[PBEsol] trigonal InN2Y (space group #156): transverse acoustic velocity vT in polycrystalline form = 3.629 km s⁻¹, Debye temperature (elastic) = 506.0 K
[MACE-MPA-0+D3(BJ) (machine-learned potential)] cubic InN2Sc (space group #227): transverse acoustic velocity vT in polycrystalline form = 4.157 km s⁻¹, Debye temperature (elastic) = 602.2 K
[LDA] Ga4P3As (space group I-42m): transverse acoustic velocity vT in polycrystalline form = 3.430 km s⁻¹, Debye temperature (elastic) = 415.1 K
[LDA] wurtzite SiGe (space group P63mc): transverse acoustic velocity vT in polycrystalline form = 3.910 km s⁻¹, Debye temperature (elastic) = 469.5 K
[PBE] trigonal Al5GaN6 (space group #157): transverse acoustic velocity vT in polycrystalline form = 5.641 km s⁻¹, Debye temperature (elastic) = 842.1 K
[PBEsol] tetragonal AgAu (space group #123): transverse acoustic velocity vT in polycrystalline form = 1.524 km s⁻¹, Debye temperature (elastic) = 200.5 K
[MACE-MPA-0 (machine-learned potential)] tetragonal Al2CoRu (space group #141): transverse acoustic velocity vT in polycrystalline form = 4.083 km s⁻¹, Debye temperature (elastic) = 577.8 K
[r²SCAN+D3(BJ)] GaAlPSb (space group Pmm2): transverse acoustic velocity vT in polycrystalline form = 3.135 km s⁻¹, Debye temperature (elastic) = 358.4 K
[WC] trigonal Al3As2P (space group #156): transverse acoustic velocity vT in polycrystalline form = 3.555 km s⁻¹, Debye temperature (elastic) = 419.9 K
[PET-MAD-S 1.6 (machine-learned potential)] monoclinic In2STe (space group #8): transverse acoustic velocity vT in polycrystalline form = 1.715 km s⁻¹, Debye temperature (elastic) = 183.9 K
[LDA] tetragonal AlGa2P3 (space group #119): transverse acoustic velocity vT in polycrystalline form = 3.850 km s⁻¹, Debye temperature (elastic) = 470.3 K
[SevenNet-l3i5 (machine-learned potential)] 3C-CSi: transverse acoustic velocity vT in polycrystalline form = 6.277 km s⁻¹, Debye temperature (elastic) = 945.9 K; vs experiment: Debye temperature 1200 K (3C); CSi (phase not stated): transverse speed of sound 7.54 km/s (ceramic, armour-grade tile, density 3.152 g/cm3, ultrasonic)
[PET-OMat-S (machine-learned potential)] orthorhombic FeMnNi5Pt (space group #74): transverse acoustic velocity vT in polycrystalline form = 2.969 km s⁻¹, Debye temperature (elastic) = 431.8 K
[PBEsol] SnGePbSiO8 (space group Imm2): transverse acoustic velocity vT in polycrystalline form = 3.594 km s⁻¹, Debye temperature (elastic) = 541.5 K
[GFN1-xTB (tight binding)] R8 Si: transverse acoustic velocity vT in polycrystalline form = 4.227 km s⁻¹, Debye temperature (elastic) = 516.0 K; vs experiment: Si (Fd-3m): Debye temperature 636 K (calorimetric, near 0 K, from T^3 law); Si (diamond, Fd-3m): transverse speed of sound 5845 m/s (298 K)
[PBE] orthorhombic SnTi2Zn (space group #47): transverse acoustic velocity vT in polycrystalline form = 2.943 km s⁻¹, Debye temperature (elastic) = 375.2 K
[PET-MAD-S 1.6 (machine-learned potential)] tetragonal InLi2Pb (space group #139): transverse acoustic velocity vT in polycrystalline form = 1.486 km s⁻¹, Debye temperature (elastic) = 180.1 K
[PBE] TiSiO4 (space group Cmmm): transverse acoustic velocity vT in polycrystalline form = 5.837 km s⁻¹, Debye temperature (elastic) = 915.1 K
[PBE] orthorhombic HfSi2V (space group #47): transverse acoustic velocity vT in polycrystalline form = 2.733 km s⁻¹, Debye temperature (elastic) = 367.0 K
[rigid-ion Morse (force field)] tetragonal O6Sr2TiZr (space group #127): transverse acoustic velocity vT in polycrystalline form = 4.330 km s⁻¹, Debye temperature (elastic) = 607.0 K
[LDA] rock-salt CdTe (space group Fm-3m), on the lattice of HgTe: transverse acoustic velocity vT in polycrystalline form = 1.877 km s⁻¹, Debye temperature (elastic) = 210.2 K; vs experiment: unstrained CdTe (F-43m): Debye temperature 162.7 K (single crystal, from elastic constants); unstrained CdTe (zincblende, F-43m): transverse speed of sound 1.7 km/s (300 K)
[PBE] TaSi (space group Cmmm): transverse acoustic velocity vT in polycrystalline form = 2.835 km s⁻¹, Debye temperature (elastic) = 375.0 K
[LDA] CuPt-ordered AlAs2Ga (space group #160): transverse acoustic velocity vT in polycrystalline form = 3.102 km s⁻¹, Debye temperature (elastic) = 364.4 K
[PBE] rutile F2Ni (space group #136): transverse acoustic velocity vT in polycrystalline form = 2.926 km s⁻¹, Debye temperature (elastic) = 433.3 K; vs experiment: transverse speed of sound 3.088 km/s (rutile, 300 K, isotropic Hill average from single-crystal elastic constants, ultrasonic pulse), Debye temperature 459 K (single crystal, from elastic constants)